DFT results

GGA-PBE run on WCs2I6 (Fm-3m) finished: volume per atom = 45.8 Å3/atom
PET-OMat-S (machine-learned potential) run on hcp Zn, -1% [0001] uniaxial strain finished: volume per atom = 15.0 Å3/atom; vs measured: unstrained Zn (P63/mmc): volume = 15.21 Å³/atom (diffraction)
GGA-PBE run on NbTaP2 (Pmm2), +0.8% [010] uniaxial strain finished: volume per atom = 16.0 Å3/atom
CHGNet 0.3.0+D3(BJ) (machine-learned potential) run on MoWS2Se2 (P3m1), +2% isotropic strain within the (0001) plane finished: volume per atom = 19.1 Å3/atom
GGA-PBEsol run on Bi3AlSc2 (P-6m2) finished: volume per atom = 26.6 Å3/atom
GGA-PBEsol run on TiCrCN (R3m), +2% isotropic strain within the (0001) plane (remark: not the ground state) finished: volume per atom = 9.2 Å3/atom
rev-vdW-DF2 run on PaN (P63mc) finished: volume per atom = 18.2 Å3/atom
GGA-PBEsol run on VTi3Si4 (Pmmm), +1.2% [100] uniaxial strain finished: volume per atom = 13.8 Å3/atom
GGA-PBEsol run on NiCo5HfGe6 (Cmm2), +0.75% [100] uniaxial strain finished: volume per atom = 12.8 Å3/atom
GGA-PBE run on cubic SrZrO3 (Pm-3m) finished: volume per atom = 14.4 Å3/atom; vs measured: SrZrO3 (Pnma): volume = 13.79 Å³/atom (diffraction)
r²SCAN run on ZnCd3S4 (Cm), +2.4% [100] uniaxial strain finished: volume per atom = 24.0 Å3/atom
GGA-PBEsol run on SnSi3 (P-4m2) finished: volume per atom = 23.2 Å3/atom